- CaBe2Ge2-type Ni2NdAs2: a learned potential, at 300 K with vibrations, on a structure that the potential relaxed and DFT didn't finite-temperature volume V at room temperature (MLIP, vibrations included) 16.43 A^3/atom; vs measured: volume 16.15 Å³/atom (diffraction)